Simulation summary

According to GW (G0W0 from r²SCAN), Ba3SbBO3 (P6_3/mmc, No. 194) has a theoretical minimum direct band gap of 3.02 eV, a quasi-particle pole strength at the valence band top of 0.78, a quasiparticle renormalization factor Z at the CBM of 0.80, a theoretical band gap with SOC of 2.95 eV and a theoretical lowest direct bandgap including spin-orbit interaction of 2.95 eV.
According to HSE06, CsK2Cu2F7 (I4/mmm) has a theoretical minimum direct band gap of 3.59 eV.
At the r2SCAN level, RuTlF5 (C2/c, No. 15) shows a theoretical minimum direct band gap of 0.69 eV and a theoretical band gap with SOC of 0.65 eV.
According to HSE06, ordered Cd0.5Zn0.5O (Cmc2_1, No. 36) has a theoretical minimum direct band gap of 1.39 eV and a theoretical band gap with SOC of 1.35 eV.
According to HSE06, CuHo2BaO5 (Pnma, No. 62) (remark: 4f levels left out) has a theoretical minimum direct band gap of 3.75 eV.
At the HSE06 level, C2H8N10 (P21/c) shows a theoretical minimum direct band gap of 5.75 eV and a theoretical band gap with SOC of 5.52 eV.
According to HSE06, Sn3Se2Cl2 (C2/m, No. 12) has a theoretical minimum direct band gap of 1.45 eV, a theoretical band gap with SOC of 0.93 eV and a theoretical lowest direct bandgap including spin-orbit interaction of 1.36 eV.
At the HSE06 level, CaW2O6 (C2/m) shows a theoretical minimum direct band gap of 1.81 eV.
Experiment gives MoSeS (P3m1) an optical gap of 1.78 eV (film, 1 layer, 0 K, photoluminescence of the neutral exciton). At the HSE06 level, 3R-MoSeS (R3m, No. 160) shows a theoretical minimum direct band gap of 2.02 eV and a theoretical band gap with SOC of 1.35 eV.
According to HSE06, Ba6As3Br2Cl (P-3m1, No. 164) has a theoretical minimum direct band gap of 1.76 eV and a theoretical band gap with SOC of 1.73 eV.
At the HSE06 level, AmAlSrO4 (I4mm, No. 107) shows a theoretical minimum direct band gap of 3.23 eV.
According to HSE06, PuAcN2Br (P2_1/m, No. 11) has a theoretical minimum direct band gap of 1.89 eV.
According to HSE06, Mg3Eu4H14 (P-62m, No. 189) has a theoretical minimum direct band gap of 2.20 eV.
At the HSE06 level, K2TlAs (P21/m) shows a theoretical minimum direct band gap of 0.94 eV, a theoretical band gap with SOC of 0.91 eV and a theoretical lowest direct bandgap including spin-orbit interaction of 0.94 eV.
At the r2SCAN level, Ca3C3S (Cm, No. 8) shows a theoretical minimum direct band gap of 1.92 eV.
At the HSE06 level, C5H7Br3N2 (P2_1/c, No. 14) shows a theoretical minimum direct band gap of 5.15 eV and a theoretical band gap with SOC of 5.10 eV.
According to HSE06, NH4Cl (P6_3mc, No. 186) has a theoretical minimum direct band gap of 6.52 eV and a theoretical band gap with SOC of 6.42 eV.
At the HSE06 level, lizardite-2H1 (Mg3Si2O9H4) shows a theoretical minimum direct band gap of 6.28 eV and a theoretical band gap with SOC of 6.27 eV.
According to HSE06, PuNa2Cs3Br9 (P-3m1, No. 164) has a theoretical minimum direct band gap of 0.96 eV.
According to HSE06, PdC10N2H10I2 (C2/m) has a theoretical minimum direct band gap of 2.98 eV, a theoretical band gap with SOC of 2.72 eV and a theoretical lowest direct bandgap including spin-orbit interaction of 2.81 eV.
At the HSE06 level, C16H20CuN4O6 (P-1, No. 2) shows a theoretical minimum direct band gap of 3.53 eV.
According to r2SCAN, Y2NpO6 (Immm) has a theoretical minimum direct band gap of 0.80 eV and a theoretical band gap with SOC of 0.46 eV.
At the HSE06 level, ZnCe2BaP4 (Cmcm, No. 63) shows a theoretical minimum direct band gap of 0.99 eV and a theoretical band gap with SOC of 0.91 eV.
Experiment gives Nb2BaO6 (C2221) a band gap of 3.84 eV (powder, diffuse reflectance) and a band gap of 3.77 eV (powder, diffuse reflectance). At the HSE06 level, Nb2BaO6 (P-31m, No. 162) shows a theoretical minimum direct band gap of 5.18 eV and a theoretical band gap with SOC of 4.94 eV.